Simulation summary

PtMn (P4/mmm)
functional: CHGNet 0.3.0 (machine-learned potential)
remark: not the ground state; doubtful: it relaxed to a cell whose proportions differ from the given one's by over 8%
cell volume per atom: 15.0 A^3/atom
experiment: volume = 14.66 Å³/atom (diffraction)

Ag2SeBr6 (Fm-3m)
functional: LDA
cell volume per atom: 25.9 A^3/atom